MACE-MPA-0 (machine-learned potential) gives the (100) surface of Th2S3-type Ti2O3 (Pnma) (11.8 Å film) a surface energy of 0.72 J/m2. r²SCAN gives orthorhombic AuKS (Cmcm) a volume of 27.6 Å³/atom. When it is measured, the volume is 26.89 Å³/atom (diffraction). LDA gives a sheet of SnPtS2Se2 (Pm) (1 layer) (remark: doubtful) an electron affinity of 4.71 eV. PET-MAD-S 1.6 (machine-learned potential) gives Ta5NbN6 (P-62m) a volume of 11.4 Å³/atom. PBE predicts that a B2 RuTi(110) slab (Pm-3m) (8.7 Å thick) has a mean distance to the nearest neighbour of 2.605 Å, a distance between the film's outermost nuclei of 6.531 Å and a shortest distance between two atoms of 2.544 Å. PET-OMat-S (machine-learned potential) predicts that a neutral Na vacancy in NaHF2 (I4/mcm) (32-atom cell, from the pure elements) has a formation energy of 5.16 eV. PBE predicts that an α-W(111) slab (5.5 Å thick) has a density of states within about 0.2 eV of the Fermi level of 0.850 states/eV per atom. PBE+D3(BJ) gives monoclinic ReWS4 (Cm) a density of states within about 0.2 eV of the Fermi level of 0.433 states/eV per atom. PBE predicts that a tetragonal Cu2Rh(001) slab (I4/mmm) (5.5 Å thick) has a surface energy of 1.52 J/m2. LDA gives monoclinic ReMo3S5Se3 (Pm) a volume of 17.8 Å³/atom. PBE gives an orthorhombic TiO2(010) slab (Pnma) (3.8 Å thick) an electron affinity of 4.22 eV. Experimentally, TiO2 (rutile, P42/mnm) has an electron affinity of 3.9 eV (approximate). rev-vdW-DF2 gives an atomically thin sheet of monoclinic Sn2GeSe6 (C2/m) (layer count 2) an ionization potential of 5.97 eV. r²SCAN predicts that tetragonal Cu2BaO2 (I4_1/amd) (remark: doubtful) has a lattice constant c of 10.06 Å. In the lab, it shows a = 5.722, c = 10.064 Å (diffraction). PBEsol gives a sheet of TiSnSe2S2 a work function of 6.01 eV. LDA gives Pb at the Ga position (Pb_Ga) (site 2 of 2) in monoclinic ordered In0.4Ga0.4Al0.2Sb (C2) (substituted fraction x = 1/6) a calculated gap between filled and empty levels of 0.000 eV. PET-OMat-S+D3(BJ) (machine-learned potential) gives rhombohedral ordered In0.5Ga0.5Se0.5Te0.5 (R3m) a formation energy of -0.34 eV/atom. MS2 predicts that an atomically thin sheet of 2H-TaS2 (layer count 4) has a work function of 6.10 eV. When TaS2 (P63/mmc) is measured, the work function is 5.6 eV. WC gives a tetragonal Ni2BaAs2(100) slab (8.2 Å thick) a work function of 3.69 eV. HSE06@PBE predicts that a tetragonal GeO2(101) slab (4.8 Å thick) has an ionization potential of 10.30 eV. r2SCAN+D3(BJ) gives As substituting for Se in Sb4SeTe5 (P2/m) (1 in 4) (remark: doubtful) a substitution energy of 0.92 eV. PBE predicts that a trigonal Ni2PtSi6(11-20) slab (P-3m1) (7.9 Å thick) has a work function of 4.70 eV. HSE06@PBE gives alpha-AlF3 a calculated widest gap near the Fermi level of 9.923 eV and a calculated gap between filled and empty levels of 9.923 eV. Measurements on it find a band gap of 11.0 eV (approximate value). PBEsol predicts that a neutral Ge-site vacancy (V_Ge) (site 5 of 5) in monoclinic ordered Si0.5Ge2.5N4 (Cc) (28-site supercell) has a net spin moment of the cell of 4 μB and a largest spin moment on one atom of 0.651 μB. PBE predicts that an orthorhombic Cu2MgO3(010) slab (Pmmn) (9.5 Å thick) has a density of states within about 0.2 eV of the Fermi level of 0.443 states/eV per atom and a largest spin moment on one atom of 0.321 μB. PET-OMat-S (machine-learned potential) predicts that the (110) surface of HfZrN2 (P4/mmm) (9.0 Å film) has a surface energy of 1.13 J/m2. PBE predicts that monoclinic SnGeSi4O12 (C2) (remark: doubtful) has a hole mass (harmonic mean over directions) of 3.186 m_e. r²SCAN predicts that tetragonal HfGeSi4N8 (I-4) (remark: doubtful: it includes the strain energy of another functional's geometry) has an energy of mixing from GeSi2N4 and HfSi2N4 in the I-42d structure of 63.53 meV/atom. GFN1-xTB (tight binding) predicts that monoclinic ordered Hf0.125Zr0.125Ti0.75N (P2/m) has a transverse speed of sound in a polycrystal of 3.973 km/s and an elastic Debye temperature of 624.2 K. PBE gives Ga at the Al position (Ga_Al) (6-fold site) in monoclinic Al3YN4 (C2/m) (substituted fraction x = 1/12) a lattice constant a of 10.04 Å, a lattice constant b of 3.019 Å, a lattice constant c of 5.576 Å, a mean distance from the doped site to its 6 nearest neighbours of 2.191 Å and a change in volume per atom of 0.151 %. PBE+D3(BJ) gives an atomically thin sheet of monoclinic BiSb5Te9 (Cm) (1-layer slab) a hole mass (harmonic mean over directions) of 0.483 m_e. GLLB-SC predicts that the (001) surface of ScAlN2 (I41/amd) (8.3 Å film) has a calculated band gap of 3.17 eV. LDA predicts that a (001) surface slab of TiSi (thickness ~10 Å, V replacing the outermost Si atoms) has a magnetic moment of 0.07 μB/atom.